{"compound": "Cs3I2", "space_group": "R-3m", "method": "vdW-DF3-opt2", "mean atomic volume [Å^3/atom]": 67}
{"compound": "CsLiCdS2", "space_group": "I-4m2", "method": "GW (G₀W₀@r²SCAN)", "computed bandgap [eV]": 3.9}
{"compound": "BaSn", "space_group": "Cmcm", "method": "DFT (PBE)", "net spin moment [μB per atom]": 0.0}
{"compound": "TiRh3", "space_group": "Pm-3m", "method": "DFT (r2SCAN)", "net spin moment [μB per atom]": 0.0}
{"compound": "Ba2CaO6", "space_group": "C2/m", "method": "r²SCAN+rVV10", "E_f [eV atom⁻¹]": -2.1}
{"compound": "BiLaTeYb", "space_group": "F-43m", "method": "r²SCAN+rVV10", "mean atomic volume [Å^3/atom]": 33}
{"compound": "BPt3Sc", "space_group": "Cmm2", "method": "DFT (r2SCAN)", "mean atomic volume [Å^3/atom]": 15}
{"compound": "AsBaNi", "space_group": "P6_3/mmc", "method": "DFT (PBE)", "E_f [eV atom⁻¹]": -0.7}
{"compound": "BaCa(OCN)4", "space_group": "I-4", "method": "DFT (r2SCAN)", "net spin moment [μB per atom]": 0.0}
{"compound": "Ca2CuSi2", "space_group": "Cmcm", "method": "DFT (r2SCAN)", "E_f [eV atom⁻¹]": -0.5}
{"compound": "AlTaO4", "space_group": "I41md", "method": "DD-r²SCANH with spin-orbit coupling", "computed bandgap [eV]": 5.2}
{"compound": "LuRu2Si2", "space_group": "I4/mmm", "method": "r²SCAN+rVV10", "mean atomic volume [Å^3/atom]": 16, "measured": "volume = 16.06 Å³/atom (diffraction)"}
{"compound": "PbSnTe2", "space_group": "R-3m", "method": "r²SCAN+rVV10", "crystallographic density D_x [g/cc]": 7.31, "signed distance to the hull of all other phases (positive above) [meV/atom]": 5, "energy of cohesion [eV atom⁻¹]": 3.28}
{"compound": "calcium ferrite-type CaAl2O4", "space_group": "Pnma", "method": "DD-r²SCANH", "DD-r2SCANH minimum direct gap minus fundamental gap [eV]": 0.00}
{"compound": "calcium magnesium silicide", "space_group": "Pnma", "method": "DFT (r2SCAN)", "E_f [eV atom⁻¹]": -0.5}
{"compound": "Hf2Ir", "space_group": "I4/mcm", "system": "(211) surface plane", "method": "DFT (r2SCAN)", "E_vac − E_F [eV]": 4.1}
{"compound": "Ac2HgPd2", "space_group": "Cmmm", "system": "(041) surface plane", "method": "r²SCAN+rVV10", "E_surf [J m-2]": 1.0}
{"compound": "PTe2Zr2", "space_group": "R-3m", "method": "vdW-DF3-opt2", "net spin moment [μB per atom]": 0.0}
{"compound": "Mg3Ir4Ga8", "space_group": "Pm-3m", "method": "DFT (r2SCAN)", "crystallographic density D_x [g/cc]": 10.07, "energy of cohesion [eV atom⁻¹]": 4.13, "DOS at the Fermi level [per eV per atom]": 0.362}
{"compound": "AlGaPSe", "space_group": "R3m", "method": "optB86b-vdW", "E_f [eV atom⁻¹]": -0.6}
{"compound": "lithium-doped Cu2O with a dopant concentration of 10^19 cm⁻³, grown at 1100 °C and anion share 0.4", "method": "HSE06 defect energies in mass-action equilibrium", "log10 of the compensating charge density in e/cm³": 15.43}
{"compound": "KO6TeV", "space_group": "Ima2", "method": "r²SCAN+U", "crystallographic density D_x [g/cc]": 3.99, "signed distance to the hull of all other phases (positive above) [meV/atom]": -21}
{"compound": "half-Heusler AuSnY", "space_group": "F-43m", "method": "r²SCAN+rVV10", "mean atomic volume [Å^3/atom]": 25, "measured": "AuSnY (P63mc): volume = 22.87 Å³/atom (diffraction)"}
{"compound": "Al2O3: the α-Al2O3(0001) surface with 1 O and 3 H added, structure f0bbce", "method": "PBEsol", "E_rel (start = 0) [eV]": -0.54}